Calculated properties

[r²SCAN] A15 IrMo3, under an applied pressure of 7.5 GPa: lattice parameter a = 4.927 Å, mass density = 13.33 g/cm³, nearest-neighbor distance averaged over all atoms = 2.536 Å, shortest Ir–neighbor distance in the first coordination shell = 2.754 Å, longest Ir bond length in the first coordination shell = 2.754 Å, relative volume variation = -2.355 %; vs lab value: IrMo3 (Pm-3n) at ambient pressure: a = 4.97 Å (experimental value quoted from ICSD 600761)
[PBEsol] HgMnSeTe (Cm): lattice parameter a = 7.406 Å, b = 4.361 Å, lattice constant c = 14.22 Å, mass density = 6.683 g/cm³, nearest-neighbor distance averaged over all atoms = 2.587 Å, conventional unit cell angle β = 90.74 degrees
[r²SCAN] ordered Cd0.25Zn0.75S (R3m): lattice parameter a = 3.880 Å, lattice constant c = 38.55 Å, mass density = 4.329 g/cm³, nearest-neighbor distance averaged over all atoms = 2.354 Å, shortest S–neighbor distance in the first coordination shell = 2.322 Å, longest S bond length in the first coordination shell = 2.528 Å
[r²SCAN] AlScPAs (R3m): lattice parameter a = 4.076 Å, lattice constant c = 40.74 Å, mass density = 3.023 g/cm³, nearest-neighbor distance averaged over all atoms = 2.471 Å, shortest P–neighbor distance in the first coordination shell = 2.374 Å, longest P bond length in the first coordination shell = 2.574 Å
[r²SCAN] Mo3Co (Immm), [001] axis strained uniaxially by -0.5%: lattice parameter a = 3.147 Å, b = 4.343 Å, lattice constant c = 8.581 Å, mass density = 9.821 g/cm³, nearest-neighbor distance averaged over all atoms = 2.644 Å, shortest Co–neighbor distance in the first coordination shell = 2.681 Å
[HSE06] MgHgZnSe3 (P3m1): lattice parameter a = 4.207 Å, lattice constant c = 10.29 Å, mass density = 5.551 g/cm³, nearest-neighbor distance averaged over all atoms = 2.539 Å
[r²SCAN] A15 AuNb3: lattice parameter a = 5.216 Å, mass density = 11.13 g/cm³, nearest-neighbor distance averaged over all atoms = 2.685 Å, shortest Nb–neighbor distance in the first coordination shell = 2.608 Å, longest Nb bond length in the first coordination shell = 3.194 Å; vs lab value: a = 5.203 Å (A15, arc-melted, annealed 1 week at 1400 C)
[r²SCAN+D3(BJ)] Zr2SSeTe2 (P3m1), under an applied pressure of 0.5 GPa: lattice parameter a = 3.841 Å, lattice constant c = 12.70 Å, mass density = 5.614 g/cm³, nearest-neighbor distance averaged over all atoms = 2.713 Å, shortest Te–neighbor distance in the first coordination shell = 2.901 Å, longest Te bond length in the first coordination shell = 2.911 Å
[r²SCAN] L12 FeNi3 (Pm-3m): lattice parameter a = 3.514 Å, mass density = 8.876 g/cm³, nearest-neighbor distance averaged over all atoms = 2.485 Å, average distance from Ni to its 12 nearest neighbors = 2.485 Å; vs lab value: a = 3.545 Å (295 K)
[r²SCAN] rutile SnO2 (P42/mnm), -2% biaxial strain in the (110) plane: lattice parameter a = 4.738 Å, lattice constant c = 3.144 Å, mass density = 7.096 g/cm³, nearest-neighbor distance averaged over all atoms = 2.033 Å, shortest Sn–neighbor distance in the first coordination shell = 2.016 Å, longest Sn bond length in the first coordination shell = 2.068 Å; vs lab value: unstrained SnO2 (rutile, P42/mnm): a = 4.74, c = 3.19 Å; unstrained SnO2 (tetragonal, P42/mnm): density = 6.85 g/cm³ (298 K)
[r²SCAN] In2Ga4PSb5 (P3m1), (11-20)-plane biaxial strain: -1.2%: lattice parameter a = 4.332 Å, lattice constant c = 21.19 Å, mass density = 5.482 g/cm³, nearest-neighbor distance averaged over all atoms = 2.608 Å, shortest Sb–neighbor distance in the first coordination shell = 2.624 Å, longest Sb bond length in the first coordination shell = 2.790 Å
[PBEsol] TiZrGe2Si2 (C2/m): lattice parameter a = 9.479 Å, b = 3.090 Å, lattice constant c = 7.021 Å, mass density = 5.912 g/cm³, nearest-neighbor distance averaged over all atoms = 2.732 Å, conventional unit cell angle β = 111.6 degrees
[r²SCAN] AlGa3AsSb3 (P3m1): lattice parameter a = 4.253 Å, lattice constant c = 14.04 Å, mass density = 5.107 g/cm³, nearest-neighbor distance averaged over all atoms = 2.583 Å
[r²SCAN] ceria (ceric oxide), (111)-plane biaxial strain: +0.5%: lattice parameter a = 5.443 Å, mass density = 7.091 g/cm³, nearest-neighbor distance averaged over all atoms = 2.341 Å, shortest Ce–neighbor distance in the first coordination shell = 2.341 Å, longest Ce bond length in the first coordination shell = 2.362 Å, out-of-plane strain normal to (111) = -0.575 %; vs lab value: unstrained CeO2 (cerianite, Fm-3m): a = 5.411 Å; unstrained CeO2 (fluorite, Fm-3m): density = 7.13 g/cm³
[rVV10] ZnN2F2 (C2/m), under an applied pressure of 2 GPa: lattice parameter a = 5.548 Å, b = 3.192 Å, mass density = 3.333 g/cm³, nearest-neighbor distance averaged over all atoms = 1.688 Å, shortest F–neighbor distance in the first coordination shell = 2.077 Å, longest F bond length in the first coordination shell = 2.084 Å
[r²SCAN] MgHg6Te7 (R3m), -1.6% uniaxial strain along [0001]: lattice parameter a = 4.666 Å, lattice constant c = 78.02 Å, mass density = 7.185 g/cm³, nearest-neighbor distance averaged over all atoms = 2.827 Å, shortest Te–neighbor distance in the first coordination shell = 2.788 Å, longest Te bond length in the first coordination shell = 2.851 Å